Compound & Symmetry & System & Functional & Volume [Å³ per atom] & expt. \\
\hline
ZnC2Se2 & Pc & at 8 GPa & GGA-PBEsol & 13.6 & - \\
Na2NiGe2O6 & Fdd2 & - & PBE+U & 14.0 & - \\
NaNbO3 & R3c & - & GGA-PBE & 12.3 & volume 11.93 Å³/atom (84 K, diffraction) \\
δ-niobium(III) nitride & - & - & GGA-PBEsol & 10.4 & volume 10.57 Å³/atom (diffraction) \\
Zr5Al2C3 & R-3m & -1.6% uniaxial strain along [0001] & PET-OMAD-S (machine-learned potential) & 16.0 & - \\
cubic double perovskite lead scandium tantalum oxide & - & - & SevenNet-l3i5 (machine-learned potential) & 13.8 & - \\
Y3Ir2Ga2Sb2 & C2/m & +1.5% uniaxial strain along [001] & SevenNet-0 (machine-learned potential) & 21.5 & - \\
MnP-type nickel monogermanide & - & - & DFT-LDA & 12.8 & volume 13.40 Å³/atom (diffraction) \\